{"compound": "MgNiF₆", "space_group": "R-3", "method": "r2SCAN+U", "formation energy from the elements [eV per atom]": -2.41}
{"compound": "InCr₃S₆", "space_group": "C2/m", "method": "r2SCAN+rVV10", "formation energy from the elements [eV per atom]": -0.92}
{"compound": "Br3Cl", "space_group": "Pma2", "method": "r2SCAN+D4", "formation energy from the elements [eV per atom]": -0.04}
{"compound": "Rh4Cd3Sn", "space_group": "Im-3m", "method": "DFT (r2SCAN)", "formation energy from the elements [eV per atom]": -0.29}
{"compound": "V₂O₅", "space_group": "P-4m2", "method": "DFT (r2SCAN)", "formation energy from the elements [eV per atom]": -2.46, "experiment": "V2O5 (Pmmn): formation enthalpy = -1551 kJ/mol, or -2.296 eV/atom (powder, 298 K, standard enthalpy quoted from the CRC Handbook)"}
{"compound": "Ti₄GeC₃", "space_group": "R-3m", "method": "DFT (r2SCAN)", "formation energy from the elements [eV per atom]": -0.93}
{"compound": "MoBeSi", "space_group": "P4/nmm", "method": "DFT (r2SCAN)", "formation energy from the elements [eV per atom]": -0.15}
{"compound": "cubic spinel Zn2GeO4", "space_group": "Fd-3m", "method": "DFT (r2SCAN)", "formation energy from the elements [eV per atom]": -1.71}
{"compound": "SrGa₆", "space_group": "P4/mmm", "method": "DFT (r2SCAN)", "formation energy from the elements [eV per atom]": -0.30}
{"compound": "LaMgNi₃Cu", "space_group": "R3m", "method": "DFT (r2SCAN)", "formation energy from the elements [eV per atom]": -0.23}
{"compound": "Sr₂AgS₂I₂", "space_group": "I4/mmm", "method": "r2SCAN+rVV10", "formation energy from the elements [eV per atom]": -1.54}
{"compound": "γ-Na₂BeF₄", "space_group": "Pnma", "method": "r2SCAN+rVV10", "formation energy from the elements [eV per atom]": -3.27}
{"compound": "Ni3P-type Ta₃Ge", "method": "DFT (r2SCAN)", "formation energy from the elements [eV per atom]": -0.31}
{"compound": "Cs2TiAs2O6", "space_group": "R-3m", "method": "hybrid DFT (HSE06)", "formation energy from the elements [eV per atom]": -1.91}
{"compound": "KB₂PO₆", "space_group": "Cc", "method": "r2SCAN+rVV10", "formation energy from the elements [eV per atom]": -2.52}
{"compound": "MgCdSi₂As₄", "space_group": "I-4", "method": "r2SCAN+rVV10", "formation energy from the elements [eV per atom]": -0.30}
{"compound": "CaBePH", "space_group": "P6₃mc", "method": "DFT (r2SCAN)", "formation energy from the elements [eV per atom]": -0.79}
{"compound": "ReCu₃Al₂", "space_group": "P4/nmm", "method": "r2SCAN+rVV10", "formation energy from the elements [eV per atom]": -0.24}
{"compound": "Cu₆W₅S₁₀I₆", "space_group": "P1", "method": "r2SCAN+rVV10", "formation energy from the elements [eV per atom]": -0.56}
{"compound": "LiSc₂CF₃", "space_group": "P6₃/mmc", "method": "DFT (r2SCAN)", "formation energy from the elements [eV per atom]": -2.81}
{"compound": "WH₂", "space_group": "Fm-3m", "method": "DFT (r2SCAN)", "formation energy from the elements [eV per atom]": 0.35}
{"compound": "Ta₂MoTc", "space_group": "Fm-3m", "method": "DFT (r2SCAN)", "formation energy from the elements [eV per atom]": -0.39}
{"compound": "Li₂IrAs", "space_group": "F-43m", "method": "DFT (r2SCAN)", "formation energy from the elements [eV per atom]": -0.45}
{"compound": "Sc₂VO₄(AsO₄)", "space_group": "I-4m2", "method": "r2SCAN+rVV10", "formation energy from the elements [eV per atom]": -2.86}
{"compound": "PbBi₂PdSe₄", "space_group": "R-3m", "method": "rev-vdW-DF2", "formation energy from the elements [eV per atom]": -0.33}
{"compound": "Zr₂SnH₄", "space_group": "I4/mcm", "method": "DFT (r2SCAN)", "formation energy from the elements [eV per atom]": -0.32}
{"compound": "HfRe₂O₉", "space_group": "P-4m2", "method": "DFT (r2SCAN)", "formation energy from the elements [eV per atom]": -2.16}
{"compound": "beta-Al₂TiO₅", "space_group": "Cmcm", "method": "DFT (r2SCAN)", "formation energy from the elements [eV per atom]": -3.29, "experiment": "formation enthalpy = -629.9 kcal/mol, or -3.414 eV/atom (298 K)"}
{"compound": "Al₄CrO₅(OH)₅", "space_group": "Cm", "method": "DFT (r2SCAN)", "formation energy from the elements [eV per atom]": -2.36}
{"compound": "BaB₃C₃", "space_group": "P-62m", "method": "DFT (r2SCAN)", "formation energy from the elements [eV per atom]": -0.17}
{"compound": "Ag4I3Cl", "space_group": "Pm-3m", "method": "r2SCAN+rVV10", "formation energy from the elements [eV per atom]": -0.34}
{"compound": "orthorhombic SmCrO₃", "method": "DFT (r2SCAN)", "formation energy from the elements [eV per atom]": -3.19}